{"compound": "InPdRbCl6", "space_group": "P312", "method": "r2SCAN+rVV10", "volume [Å³ per atom]": 29.6}
{"compound": "La5PdBi2", "space_group": "Pnma", "method": "r2SCAN+rVV10", "volume [Å³ per atom]": 32.3}
{"compound": "Rb2In2Sb3", "space_group": "P21/c", "experiment": "volume = 36.50 Å³/atom (293 K, diffraction)", "method": "r2SCAN+rVV10", "volume [Å³ per atom]": 36.6}
{"compound": "ScCa2NaBr8", "space_group": "P2/m", "method": "r2SCAN+rVV10", "volume [Å³ per atom]": 30.4}
{"compound": "CaSbAsO6", "space_group": "P-31c", "method": "r²SCAN", "volume [Å³ per atom]": 12.4}
{"compound": "Pt3Mg2Sr", "space_group": "P6/mmm", "method": "r²SCAN", "volume [Å³ per atom]": 19.4}
{"compound": "AuKH2Cl8", "space_group": "P-1", "method": "r2SCAN+rVV10", "volume [Å³ per atom]": 24.1}
{"compound": "Y2SiS5", "space_group": "P21/c", "method": "r²SCAN", "volume [Å³ per atom]": 21.1}
{"compound": "GaAuBa", "space_group": "P63/mmc", "method": "r²SCAN", "volume [Å³ per atom]": 28.5}
{"compound": "PdCr3B3", "space_group": "Cmcm", "method": "r²SCAN", "volume [Å³ per atom]": 10.1}
{"compound": "MgFe3(PO4)3", "space_group": "P1", "method": "r2SCAN+U", "volume [Å³ per atom]": 13.7}
{"compound": "Al10Ca7", "space_group": "R-3m", "method": "r²SCAN", "volume [Å³ per atom]": 24.4}
{"compound": "C4H12Cu2F4N2O4", "space_group": "C2/c", "experiment": "volume = 9.65 Å³/atom (298 K, diffraction)", "method": "r2SCAN+rVV10", "volume [Å³ per atom]": 8.9}
{"compound": "C18H6F10", "space_group": "P-1", "experiment": "volume = 11.31 Å³/atom (183 K, diffraction)", "method": "r2SCAN+rVV10", "volume [Å³ per atom]": 10.6}
{"compound": "SnInSc6", "space_group": "P4/mmm", "method": "r²SCAN", "volume [Å³ per atom]": 23.1}
{"compound": "Ga8Cu3La3", "space_group": "Immm", "method": "r²SCAN", "volume [Å³ per atom]": 19.1}